Simulation summary

Compound; Symmetry; Case; Theory; Remark; Volume [Å³ per atom]; measured
TiTa3C2P2; P3m1; -; HSE06 hybrid DFT; -; 13.1; -
LaY₃Fe₄C₄; No. 107; -; r2SCAN meta-GGA; -; 15.3; -
MgCrF₆; No. 148; -; r2SCAN meta-GGA; -; 12.0; volume = 12.29 Å³/atom (diffraction)
Ta₄SnC₂As; No. 187; -; rev-vdW-DF2; -; 15.1; -
Rb3AgTe; P63/m; -; SOGGA; -; 42.3; -
AuCu₄Sn; No. 216; -; GGA-PBEsol; -; 13.9; -
Mn₂CoSn₃; No. 65; -; HSE06 hybrid DFT; -; 21.0; -
AlW2Ti; Imm2; -; SOGGA; -; 15.5; -
Ba₂LaRuO₆; No. 148; -; HISS; not the ground state; 15.4; Ba2LaRuO6 (P-1): volume = 15.59 Å³/atom (diffraction)
15R-ZnS; No. 160; +3.6% uniaxial strain parallel to [112̄0]; MACE-MPA-0 (machine-learned potential); -; 20.5; unstrained ZnS (15-layer polytype, R3m): volume = 19.85 Å³/atom (diffraction)
C3S2; Cmce; at 0.5 GPa; DFT-LDA; doubtful: it relaxed to a cell whose proportions differ from the given one's by over 8%; 17.3; -
Y₄Te₃Se₅; No. 42; -; r2SCAN+SOC; -; 25.4; -
ScZrN₂; No. 123; -1.5% uniaxial strain parallel to [110]; optPBE-vdW; -; 11.8; -
Sr₃PbO₄; No. 38; +3% isotropic strain within the (100) plane; r2SCAN+rVV10+SOC; -; 17.9; -
MoSe₃; No. 182; -; SG4; -; 22.2; -
MnIrCoGe; No. 216; P = 3 GPa; DFT-LDA; -; 12.4; -
InGa5P3Sb3; P3m1; at 1 GPa; r2SCAN+D3(BJ); -; 24.6; -
YTi₂Co₂; No. 69; -; BEEF-vdW; -; 17.1; -
Cu₂AuIn; No. 123; -; LAK; -; 16.4; -
Sc8Si3C3; C2; -; GGA-PBEsol; -; 16.6; -
HfP₂O₆F₂; No. 164; -; rVV10; -; 13.8; -
InGa2AlAs4; Amm2; -; PET-OMat-S (machine-learned potential); -; 25.2; -
Ba₂YO₃F; No. 129; -; HSE06 hybrid DFT; -; 18.6; -
ZnAlPTe; R3m; -; GGA-PBEsol; -; 23.8; -
Mg₄Zn₃In; No. 123; -; GGA-PBEsol; -; 18.6; -
PtAg₃; No. 221; -; HSE06 hybrid DFT; -; 16.8; -
In4Al2AsSb5; P3m1; -2% biaxial strain in the (0001) plane; r2SCAN meta-GGA; -; 31.2; -
full-Heusler MnCo₂Ge; -; -3% isotropic strain within the (001) plane; GGA-PBEsol; -; 11.0; -
Mg₂ZnCu₃; No. 166; -; GGA-PBEsol; -; 14.3; -
Ag3Bi; Pmmn; -; r2SCAN meta-GGA; -; 20.6; -
B2 ScRh; Pm-3m; -; GGA-PBEsol; -; 16.2; volume = 16.45 Å³/atom (diffraction)
Mg₂HgZn₃Te₆; No. 156; -; r2SCAN+rVV10; -; 30.9; -